HSE06 hybrid DFT gives HfPdCuIn (space group No. 44) a calculated band gap Eg of 0.0 eV.
B1WC predicts that ordered Ba0.2Ca0.8Te (space group No. 12) has a calculated band gap Eg of 2.2 eV.
r2SCAN-L gives MoNbAl6 (space group No. 65) a calculated band gap Eg of 0.0 eV.
HSE06 hybrid DFT gives TiVMoCo (space group No. 216) a calculated band gap Eg of 0.0 eV.
r2SCAN+D3(BJ) gives BaAg2SiSe4 (space group No. 121) a calculated band gap Eg of 0.7 eV. In experiments on it, the band gap is 1.83 eV (tetragonal).
optB88-vdW gives SrPdCuGe2 (space group I-4m2) a calculated band gap Eg of 0.0 eV.
HSE06 hybrid DFT gives NaLa2TaO6 (space group P21/c) (+2.25% shear strain between [010] and [100]) a calculated band gap Eg of 5.7 eV.
HSE06 hybrid DFT gives CuSnSb (space group No. 156) (remark: doubtful: it relaxed to a cell whose proportions differ from the given one's by over 8%) a calculated band gap Eg of 0.0 eV.
HSEsol gives Sc3Cu2 (space group No. 139) (external pressure of 4 GPa) a calculated band gap Eg of 0.0 eV.
HSE06 hybrid DFT predicts that ordered Cs1.5Rb0.5S (space group No. 115) (external pressure of 0.5 GPa) has a calculated band gap Eg of 2.8 eV.
r2SCAN meta-GGA gives LiYPdSi (space group No. 216) a calculated band gap Eg of 0.6 eV.
HSEsol predicts that Nb6VZn (space group No. 139) has a calculated band gap Eg of 0.0 eV.
HSEsol predicts that SnSiTe3 (space group No. 162) has a calculated band gap Eg of 0.0 eV.
M06 predicts that tetragonal SiS2 (space group I-42d) (-0.8% biaxial strain in the (110) plane) has a calculated band gap Eg of 5.0 eV.
HSE06 hybrid DFT predicts that beta-cristobalite SiO2 (space group No. 122) (sheared by +1.5% between the [110] and [001] axes) has a calculated band gap Eg of 7.6 eV. Experiment gives unstrained SiO2 (amorphous, fused silica) a band gap of 9.0 eV (298 K).
HSE06 hybrid DFT predicts that CsSiS3 (space group No. 2) (remark: doubtful: the cell's symmetry or starting geometry may have kept it from a lower structure) has a calculated band gap Eg of 3.3 eV.
r2SCAN+D4 predicts that Na6Ga2As3P (space group No. 8) (lattice fixed to that of Na6Al2As3P) has a calculated band gap Eg of 1.3 eV.
DFT (PBEsol) predicts that TiAs (space group No. 194) (external pressure of 5 GPa) has a calculated band gap Eg of 0.0 eV.
HISS gives L12 NbIr3 a calculated band gap Eg of 0.0 eV.
HSEsol gives hcp Co (space group P63/mmc) (+2% uniaxial strain along [1-100]) a calculated band gap Eg of 0.0 eV. In experiments on unstrained Co (P63/mmc), the band gap is 0 eV (a metal, no gap).
HSE06 hybrid DFT predicts that HfNbGe2 (space group No. 44) has a calculated band gap Eg of 0.0 eV.
GW (G₀W₀@r2SCAN) predicts that Cd2YPO6 (space group No. 148) has a calculated band gap Eg of 3.7 eV.
HSE03 predicts that cubic spinel CdIn2O4 (+1% biaxial strain parallel to (110)) has a calculated band gap Eg of 2.2 eV.
DFT-LDA predicts that BaLiIn3 (space group No. 119) (lattice fixed to that of BaZnIn3) has a calculated band gap Eg of 0.0 eV.